crystal; symmetry; system; method; remark; result; observed
K2Po2Zn; Ibam, #72; -; LC-ωPBE; -; "calculated maximum gap around the Fermi energy 6.020 eV; calculated electronic gap between occupied and empty levels 6.020 eV"; -
Cl3FrMn; P6_3/mmc, #194; Al incorporated on the Mn sublattice, substitution level 1/6; BEEF-vdW; -; "calculated maximum gap around the Fermi energy 1.294 eV; calculated electronic gap between occupied and empty levels 0.171 eV"; -
BiGaO2S; P4mm; Te substituting for S, 1 in 6; DD-PBE0; -; "calculated maximum gap around the Fermi energy 1.900 eV; calculated electronic gap between occupied and empty levels 1.900 eV"; -
WMoS3Se; P-1; Re substituting for Mo, 1 in 4; rVV10; doubtful: it relaxed to a cell whose proportions differ from the given one's by over 8%; "calculated maximum gap around the Fermi energy 0.386 eV; calculated electronic gap between occupied and empty levels 0.000 eV"; -
W2STe3; Pmn21; P substituting for S, 1 in 4; r2SCAN+rVV10; -; "calculated maximum gap around the Fermi energy 0.380 eV; calculated electronic gap between occupied and empty levels 0.000 eV"; -
Al2Se4Te; I4/m, #87; -; evGW0@PBEsol; -; "calculated maximum gap around the Fermi energy 2.414 eV; calculated electronic gap between occupied and empty levels 2.414 eV"; -
BaAl2O4; P6322; Zn substituting for Al, 1 in 12; GAM; -; "calculated maximum gap around the Fermi energy 3.737 eV; calculated electronic gap between occupied and empty levels 0.000 eV"; BaAl2O4 (P63): optical gap = 6.5 eV (roughly, at 10 K, by ultraviolet excitation spectroscopy, on a powder)
silicon carbide; P3m1, #156; Co incorporated on the Si sublattice (site 4 of 5), substitution level 1/20; hybrid DFT (HSE06); doubtful; calculated maximum gap around the Fermi energy 0.508 eV; undoped SiC (phase not stated): band gap = 3.05 eV (one of several polytypes)
ordered Hf0.5Ti0.5SiO4; Pm, #6; Zr incorporated on the Hf sublattice, substitution level 1/4; hybrid DFT (HSE06); -; "calculated maximum gap around the Fermi energy 3.525 eV; calculated electronic gap between occupied and empty levels 3.525 eV"; -
karrooite (MgTi2O5); Cmcm; Ge substituting for Mg, 1 in 6; hybrid DFT (HSE06); -; "calculated maximum gap around the Fermi energy 2.900 eV; calculated electronic gap between occupied and empty levels 1.535 eV"; undoped MgTi2O5 (pseudobrookite, Cmcm): band gap = 3.4 eV
Y2CoS2Te2O14; P-1; Hf substituting for Y, 1 in 4; hybrid DFT (HSE06); doubtful; calculated maximum gap around the Fermi energy 2.461 eV; -
zirconium trisulfide; -; Cl incorporated on the S sublattice (3-fold site) in a sheet, 8.33% Cl substitution; HSEsol; doubtful; "calculated maximum gap around the Fermi energy 0.315 eV; total magnetic moment per cell 0.333 Bohr magnetons; largest atomic spin magnetic moment 0.140 Bohr magnetons"; -